Simulation summary

Calculations on orthorhombic Ga<sub>2</sub>BN<sub>3</sub> (Imm2) with MACE-MPA-0 (machine-learned potential) (remark: without LO-TO splitting) yield a top zone-centre optical mode of 843 cm⁻¹.

Calculations on trigonal MnRe<sub>2</sub>O<sub>8</sub> (P-3m1) ((0001) biaxial strain, ε = +1%) with OFR2 (remark: not the ground state) yield a total magnetic moment per atom of 0.45 μB per atom.

With r2SCAN, we obtain for rhombohedral W<sub>2</sub>Nb<sub>3</sub>C<sub>5</sub> (R-3m) an average volume per atom of 10.9 Å3/atom.

With revM06, we obtain for Cd2OSe (I-42d) (at 8 GPa) a computed band gap E<sub>g</sub> of 2.48 eV.

With PBEsol, we obtain for cubic Sc<sub>3</sub>InN<sub>4</sub> (Pm-3m) a cell parameter a of 4.524 Å, a crystallographic density D<sub>x</sub> of 5.483 g/cm3, a nearest-neighbor distance averaged over all atoms of 2.262 Å, a minimum distance from N to its nearest neighbors of 2.262 Å and a maximum first-shell bond length around nitrogen of 2.262 Å.

Calculations on AuAlS2 (R3m) with LAK yield a directional harmonic mean hole mass ⟨1/m<sub>h</sub>*⟩⁻¹ of 0.661 m_0 and a 50th-percentile optical transition energy of 5.625 eV.

Calculations on C8H7BrO2 (P-1) (+2% biaxial strain in the (001) plane, other dimensions held) with rVV10 (remark: doubtful) yield a directional harmonic mean hole mass ⟨1/m<sub>h</sub>*⟩⁻¹ of 3.300 m_0.

Calculations on rhombohedral Mg<sub>4</sub>Pt<sub>2</sub>PdIn (R-3m) with r2SCAN yield an elastic modulus C<sub>33</sub> of 183.6 GPa, an elastic modulus C<sub>44</sub> of 31.93 GPa, a Poisson's ratio ν<sub>H</sub> in the Hill approximation of 0.346, a polycrystalline longitudinal sound velocity of 4.093 km/s, a transverse sound velocity v<sub>t</sub> of the polycrystalline aggregate of 1.987 km/s and an elastic-constant Debye temperature T<sub>D</sub> of 259.6 K.

With PBE+U, we obtain for Cs2KV2F9 (P63/mmc) a total magnetic moment per atom of 0.29 μB per atom.

Calculations on tetragonal MoAg<sub>4</sub> (I4/m) with EAM (force field) yield a bulk modulus K of 104 GPa.

With PET-MAD-S 1.6 (machine-learned potential), we obtain for Zr4CN3 (Cmmm) an average volume per atom of 12.4 Å3/atom.

With HSE06, we obtain for monoclinic Li<sub>4</sub>Ba<sub>2</sub>SrCaP<sub>4</sub> (C2/m) (under uniaxial strain of +0.75% in the [100] direction) a cell parameter a of 18.08 Å, a lattice parameter b of 4.403 Å, a c-axis length of 7.650 Å, a crystallographic density D<sub>x</sub> of 3.343 g/cm3, a nearest-neighbor distance averaged over all atoms of 2.751 Å and a minimum distance from Li to its nearest neighbors of 2.510 Å.

With r2SCAN+rVV10, we obtain for rhombohedral Nb<sub>4</sub>PbC<sub>2</sub> (R-3m) an E<sub>f</sub> of -0.45 eV/atom.

Calculations on monoclinic Fe<sub>2</sub>S<sub>3</sub>N (C2/m) (C2/m-ordered, unlike-pair fraction 0%) with PBEsol yield an E<sub>f</sub> of -0.30 eV/atom.

With PBEsol, we obtain for tetragonal VCrIr<sub>6</sub> (P4/mmm) an average volume per atom of 13.6 Å3/atom.

With PET-OMat-S (machine-learned potential), we obtain for Ta4VW (Pmma) a Voigt–Reuss–Hill shear modulus of 42.93 GPa, a VRH-averaged elastic modulus E of 120.0 GPa, a frequency of the highest optical mode at Γ in the computed cell of 212.6 cm⁻¹, an energy per atom referenced to the Pmmm atomic arrangement of -4.322 meV per atom, a Poisson's ratio ν<sub>H</sub> in the Hill approximation of 0.398 and a polycrystalline longitudinal sound velocity of 4.039 km/s.

Calculations on tetragonal Mo<sub>4</sub>Ag (I4/m) with SevenNet-l3i5 (machine-learned potential) yield a bulk modulus K of 210 GPa.

With r2SCAN+rVV10, we obtain for Zr2Hf2PtSe10 (P3m1) (-1.5% uniaxial strain along [11-20]) a cell parameter a of 3.752 Å, a c-axis length of 30.40 Å, a crystallographic density D<sub>x</sub> of 6.895 g/cm3, a nearest-neighbor distance averaged over all atoms of 2.637 Å, a minimum distance from Se to its nearest neighbors of 2.514 Å and a maximum first-shell bond length around selenium of 2.692 Å.

With SevenNet-0 (machine-learned potential), we obtain for LaHfNO2 (Imma) (at 2.5 GPa) an average volume per atom of 13.8 Å3/atom.

Calculations on Ti3IrNi3Si5 (R3m) (+2% biaxial strain in the (0001) plane, other dimensions held) with PBEsol yield a N(E) within ~0.4 eV of E<sub>F</sub> of 0.523 states/eV per atom, a strain energy E<sub>s</sub> of 12.22 meV per atom and an average in-plane stress (tensile positive) of 6.684 GPa.

Calculations on PtAgF6 (R-3) with PBEsol yield an E<sub>f</sub> of -1.26 eV/atom.

Calculations on CrSBr (C2/m) with r2SCAN yield a largest atomic spin magnetic moment of 3.109 Bohr magnetons. Experiment gives CrSBr (orthorhombic FeOCl-type, Pmmn) an ordered moment of 3.09 μB (for Cr, 1.8 K, neutron powder diffraction).

Calculations on CO<sub>2</sub>-III (Cmce) with r2SCAN+D4 yield an average volume per atom of 14.0 Å3/atom. Experiment gives CO2 (Pa-3) a volume of 14.82 Å³/atom (150 K, diffraction).

With r2SCAN, we obtain for monoclinic Ge<sub>3</sub>Si<sub>2</sub>C (Cm) ((001) biaxial strain, ε = +1%) an average volume per atom of 17.8 Å3/atom.

With HSE06, we obtain for Sn2Si11C (Imm2) a computed band gap E<sub>g</sub> of 0.00 eV.

With r2SCAN, we obtain for orthorhombic Sr<sub>4</sub>Pd<sub>3</sub>Au<sub>5</sub>Sn<sub>2</sub>Ge<sub>6</sub> (Fmm2) an E<sub>f</sub> of -0.60 eV/atom.

Calculations on rhombohedral Zn<sub>2</sub>V<sub>3</sub>MnO<sub>8</sub> (R-3m) ((0001) biaxial strain, ε = -0.75%) with PBEsol yield an average volume per atom of 10.3 Å3/atom.

With SevenNet-l3i5 (machine-learned potential), we obtain for orthorhombic BaGa<sub>4</sub>O<sub>7</sub> (Pmn2<sub>1</sub>) a Voigt–Reuss–Hill shear modulus of 25.27 GPa, a VRH-averaged elastic modulus E of 61.19 GPa, a Poisson's ratio ν<sub>H</sub> in the Hill approximation of 0.211, a polycrystalline longitudinal sound velocity of 3.775 km/s, a transverse sound velocity v<sub>t</sub> of the polycrystalline aggregate of 2.285 km/s and an elastic-constant Debye temperature T<sub>D</sub> of 304.2 K.

Calculations on cubic SnTe<sub>2</sub> (Pa-3) with PBEsol yield an elastic modulus C<sub>11</sub> of 28.10 GPa, an elastic modulus C<sub>12</sub> of 33.87 GPa and an elastic modulus C<sub>44</sub> of 1.81 GPa.

With HSE06, we obtain for KPN5O2 (P2_1/c) a computed band gap E<sub>g</sub> of 0.00 eV.

With r2SCAN, we obtain for triclinic Cu<sub>2</sub>HgSnS<sub>2</sub>Se<sub>2</sub> (P1) an E<sub>f</sub> of -0.35 eV/atom.

Calculations on tetragonal Co<sub>5</sub>Al<sub>4</sub>Ge (P4/mmm) (ferromagnetic configuration) with BEEF-vdW yield a N(E) within ~0.4 eV of E<sub>F</sub> of 0.498 states/eV per atom, a spin polarization ratio near the Fermi energy of 17.32 % and a largest atomic spin magnetic moment of 0.587 Bohr magnetons.